Within PBEsol, Y2Sc2InN5 (R3m) is found to have a mean electron mass of 0.33 m_e.
NaCrO2 (C2/m, #12) (uniaxially strained by +3% along [001], zero transverse strain) was studied in MACE-MPA-0 (machine-learned potential), where its energy relative to the unstrained cell equals 5.925 meV/atom and its uniaxial stress, positive in tension equals 5.282 GPa.
FeCoB2 (I-4m2) (-1.5% biaxial strain in the (001) plane) was studied in PBE, where its lattice constant a equals 2.899 Å, its lattice constant c equals 14.84 Å, its density equals 7.265 g/cm³, its mean distance to the nearest neighbour equals 1.949 Å, its shortest distance from B to its first shell of neighbours equals 1.791 Å and its longest distance from B to its first shell of neighbours equals 1.791 Å.
ordered Mg0.5Hg0.5S (P4/mmm, #123) was studied in PBEsol, where its volume equals 19 Å³/atom.
In the lab, Ca2SiO4 (P21/c) shows a volume of 12.32 Å³/atom (diffraction). Ca2SiO4 (P21/c, #14) was studied in PBE+D3(BJ), where its volume equals 14 Å³/atom.
As measured, unstrained RbCl (Fm-3m) has a density of 2.799 g/cm³ (298 K). Within PBEsol, RbCl (Pm-3m) (+1.2% biaxial strain in the (110) plane) is found to have a density of 3.367 g/cm³, a mean distance to the nearest neighbour of 3.360 Å, a shortest distance from Rb to its first shell of neighbours of 3.360 Å, a longest distance from Rb to its first shell of neighbours of 3.407 Å and a strain normal to the (110) plane of -0.891 %.
Within PBE, VMoS2Te2 (P-6m2) is found to have a net moment of 0.1 μB/atom.
Within r2SCAN, HfZr2TiO8 (I-42m, #121) (uniaxially strained by +1.5% along [110], zero transverse strain) (remark: doubtful) is found to have a mean electron mass of 2.87 m_e.
Within PET-OMat-S (machine-learned potential), Ti8CN7 (Cmmm, #65) (+1% equibiaxial strain in (001)) is found to have an energy relative to the unstrained cell of 3.377 meV/atom and a mean in-plane stress, positive in tension of 5.480 GPa.
Within BLYP, BaSrTa2O6 (P4/mmm) is found to have a density of states within about 0.2 eV of the Fermi level of 0.255 states/eV per atom.
A sheet of InTe was studied in PBEsol, where its mean distance to the nearest neighbour equals 2.810 Å, its height between the outermost atoms equals 3.727 Å, its lattice constant a equals 4.288 Å, its lattice constant b equals 11.30 Å and its mean distance from the Te site to its 3 nearest neighbours equals 2.862 Å.
MgGa2GeN4 (I-4, #82) (+3% biaxial strain parallel to (110), zero out-of-plane strain) was studied in GLLB-SC, where its theoretical smallest direct gap equals 2.725 eV.
Within r2SCAN, MgTi4O8 (R-3m, #166) (+1.6% equibiaxial strain in (0001)) is found to have a density of states within about 0.4 eV of the Fermi level of 0.323 states/eV per atom, an energy relative to the unstrained cell of 5.610 meV/atom and a mean in-plane stress, positive in tension of 5.229 GPa.
Within r2SCAN, high-temperature cubic Ni3Sn is found to have a lowest optical phonon at the zone centre (negative if imaginary) of 165.2 cm⁻¹.
FePd3Cu3Al (P-4m2) (+0.8% biaxial strain in the (001) plane) was studied in PBEsol, where its density of states within about 0.2 eV of the Fermi level equals 0.626 states/eV per atom, its spin polarisation near the Fermi level equals -62.28 %, its largest spin moment on one atom equals 3.090 μB, its energy relative to the unstrained cell equals 1.097 meV/atom and its mean in-plane stress, positive in tension equals 1.555 GPa.
Within GFN1-xTB (tight binding), ordered Sn0.6Ge0.2Si0.2 (R3m, #160) is found to have a shear modulus (Hill average) of 18.72 GPa, a Young's modulus (Hill average) of 51.14 GPa, an elastic constant C11 of 92.22 GPa, an elastic constant C12 of 59.26 GPa, an elastic constant C13 of 43.47 GPa and an elastic constant C33 of 97.05 GPa.
Within PBEsol, TiTaSi4 (Amm2, #38) (uniaxially strained by +1% along [010], zero transverse strain) is found to have a density of states within about 0.2 eV of the Fermi level of 0.442 states/eV per atom, an energy relative to the unstrained cell of 1.135 meV/atom and a uniaxial stress, positive in tension of 2.665 GPa.
Experimentally, InSb (F-43m) has a highest zone-centre phonon of 180 cm⁻¹ (zinc blende, Raman spectroscopy). Within PET-MAD-S 1.6 (machine-learned potential), zinc-blende InSb (F-43m) (remark: without LO-TO splitting) is found to have a top optical phonon of 175 cm-1.
Experiment gives CrSi2 (P6222) at ambient pressure a band gap of 0.35 eV. C40 CrSi2 (P6222) (at 1.5 GPa) was studied in GW (G0W0 from PBE), where its theoretical band gap equals 0.5 eV.
Within PBEsol, ordered K0.5Li0.5Te (P63/mmc, #194) (at p = 3 GPa) is found to have a theoretical band gap of 0.0 eV.
Within rev-vdW-DF2, Sn4S2SeTe (Pm, #6) is found to have a volume of 28 Å³/atom.
Within r2SCAN, TaVO5 (P21/m, #11) is found to have a mean electron mass of 2.81 m_e.
KSrN (P42/mmc, #131) was studied in PBE, where its volume equals 27 Å³/atom.
Within PBE, ordered Bi2Se0.75S0.25 (P3m1, #156) is found to have a lattice constant a of 4.229 Å, a lattice constant c of 24.35 Å, a density of 8.547 g/cm³, a mean distance to the nearest neighbour of 3.027 Å, a shortest distance from S to its first shell of neighbours of 2.912 Å and a longest distance from S to its first shell of neighbours of 3.247 Å.
α-MoSi2 (I4/mmm) was studied in LDA, where its density of states within about 0.2 eV of the Fermi level equals 0.086 states/eV per atom and its energy relative to the P6222 structure equals -26.04 meV/atom.
Within PET-OMat-S (machine-learned potential), PdCoNi2 (P-6m2, #187) is found to have a shear modulus (Hill average) of 72.22 GPa, a Young's modulus (Hill average) of 192.1 GPa, an elastic constant C11 of 306.4 GPa, an elastic constant C12 of 145.1 GPa, an elastic constant C13 of 117.3 GPa and an elastic constant C33 of 325.8 GPa.
TiReSi (P-62m, #189) (uniaxially strained by +3% along [0001], zero transverse strain) was studied in optB88-vdW, where its density of states within about 0.2 eV of the Fermi level equals 0.271 states/eV per atom, its energy relative to the unstrained cell equals 12.38 meV/atom and its uniaxial stress, positive in tension equals 8.833 GPa.
Within vdW-DF, Mg2HgS2Se (P3m1, #156) is found to have an energy of formation of -1.2 eV/atom.
ordered MoS1.5Se0.5 (P3m1, #156) was studied in rev-vdW-DF2, where its energy of formation equals -0.9 eV/atom.
Within rev-vdW-DF2, ordered W0.5Mo0.5O3 (Pmn21, #31) (+2% equibiaxial strain in (010)) is found to have a mean electron mass of 1.03 m_e.
Within PET-OMat-S (machine-learned potential), Ga3PAs2 (P3m1) is found to have an elastic constant C44 of 35.97 GPa, a Poisson's ratio (Hill average) of 0.237, a Vickers hardness (empirical estimate) of 6.154 GPa, a longitudinal speed of sound in a polycrystal of 4.996 km/s, a transverse speed of sound in a polycrystal of 2.935 km/s and an elastic Debye temperature of 341.5 K.
HfCo6Ge6 (P6/mmm, #191) (-1% axial strain in the [11-20] direction) was studied in PBE, where its density of states within about 0.4 eV of the Fermi level equals 0.673 states/eV per atom.